According to PET-MAD-S 1.6 (machine-learned potential), C4 Si3 Sn1 (space group #38) has a mean atomic volume of 12 Å³/atom.

At the SevenNet-l3i5 (machine-learned potential) level, Ba1 Pt2 Se3 (space group #92) shows a mean atomic volume of 28 Å³/atom.

According to SevenNet-0 (machine-learned potential), K2TaNbS6 (space group Fm-3m) has a mean atomic volume of 23 Å³/atom.

According to DFT (PBE), C1 Hf1 N1 Nb1 (space group #160) ([1-100] axis strained uniaxially by -1.5%) has a mean atomic volume of 12 Å³/atom.

At the DFT (PBEsol) level, Cl3 In1 Mn1 (space group #160) (remark: not the ground state) shows a mean atomic volume of 25 Å³/atom.

At the DFT (PBE) level, Al2 Lu1 O6 Y1 (space group #121) shows a mean atomic volume of 10 Å³/atom.

At the PBE+D3(BJ) level, SnSSe (space group P3m1) shows a mean atomic volume of 24 Å³/atom.

According to r2SCAN meta-GGA, Ba1 O6 Sr1 Zr2 (space group #123) has a mean atomic volume of 15 Å³/atom.

At the PET-MAD-S 1.6 (machine-learned potential) level, RbZn2AsS (space group I-4m2) shows a mean atomic volume of 27 Å³/atom.

At the GFN1-xTB (tight binding) level, Ge1 Si2 (space group #12) ([100] axis strained uniaxially by -1.5%) shows a mean atomic volume of 23 Å³/atom.

According to DFT (PBE), Pt5InAs (space group P4/mmm) has a mean atomic volume of 17 Å³/atom.

At the MACE-MPA-0 (machine-learned potential) level, tin monocarbide (space group #160) shows a mean atomic volume of 16 Å³/atom.

At the DFT (PBEsol) level, niobium monophosphide (space group #109) ((001) biaxial strain, ε = +0.75%) shows a mean atomic volume of 16 Å³/atom.

According to DFT (PBEsol), Ag3 In4 (space group #139) ([001] axis strained uniaxially by +1.5%) has a mean atomic volume of 21 Å³/atom.

Experimentally, PbS (Fm-3m) has a volume of 25.86 Å³/atom (120 K, diffraction). At the PET-MAD-S 1.6 (machine-learned potential) level, galena (lead monosulfide) shows a mean atomic volume of 27 Å³/atom.

In experiments on ZnS (P63mc), the volume is 19.71 Å³/atom (8-layer polytype, diffraction). At the DFT (PBE) level, 8H-zinc monosulfide shows a mean atomic volume of 20 Å³/atom.

According to GFN1-xTB (tight binding), Ir7 Pt1 (space group #65) ((010) biaxial strain, ε = +2.4%) has a mean atomic volume of 16 Å³/atom.

According to DFT (PBE), Rh6PbGe (space group P-6m2) (+2.4% biaxial strain in the (0001) plane) has a mean atomic volume of 16 Å³/atom.

When unstrained Ga1 Mo4 Se8 (F-43m) is measured, the volume is 20.28 Å³/atom (300 K, diffraction). At the PET-OMat-S (machine-learned potential) level, Ga1 Mo4 Se8 (space group #216) ((111) biaxial strain, ε = -0.5%) shows a mean atomic volume of 21 Å³/atom.

At the PET-MAD-S 1.6 (machine-learned potential) level, Mg1 O6 Zn5 (space group #156) ([1-100] axis strained uniaxially by +2%) shows a mean atomic volume of 12 Å³/atom.

At the MACE-MPA-0 (machine-learned potential) level, C2 Si1 Ti1 (space group #186) shows a mean atomic volume of 12 Å³/atom.

Experimentally, unstrained CdS (F-43m) has a volume of 24.81 Å³/atom (diffraction). According to Stillinger-Weber (force field), zinc-blende CdS (space group F-43m) (+2% uniaxial strain along [001]) has a mean atomic volume of 25 Å³/atom.

According to DFT (PBEsol), Na2 Ni3 O8 Sb1 (space group #166) has a mean atomic volume of 11 Å³/atom.

At the DFT (PBEsol) level, As2 Ga1 In1 (space group #156) shows a mean atomic volume of 26 Å³/atom.

At the DFT (PBEsol) level, Al1 B1 In2 N4 (space group #8) shows a mean atomic volume of 11 Å³/atom.

According to DFT (PBE), Ga2 Ti1 Zn1 (space group #123) ([001] axis strained uniaxially by +1%) has a mean atomic volume of 15 Å³/atom.

In experiments on Hf2Cu (I4/mmm), the volume is 18.64 Å³/atom (diffraction). According to DFT (PBEsol), C11b Hf2Cu has a mean atomic volume of 18 Å³/atom.

At the DFT-LDA level, Ge2 Si3 Sn1 (space group #156) ((0001) biaxial strain, ε = +0.5%) shows a mean atomic volume of 22 Å³/atom.

According to DFT (PBEsol), Ag1 Al2 Co1 (space group #99) has a mean atomic volume of 14 Å³/atom.

Measurements on B2 C2 La1 (P4/mbm) find a volume of 11.55 Å³/atom (diffraction). According to DFT (PBE), B2 C2 La1 (space group #127) has a mean atomic volume of 12 Å³/atom.

According to EAM (force field), Co1 Fe2 Ni4 Pd1 (space group #12) has a mean atomic volume of 12 Å³/atom.

At the DFT (PBE) level, Si4 Ti1 Zr1 (space group #38) shows a mean atomic volume of 16 Å³/atom.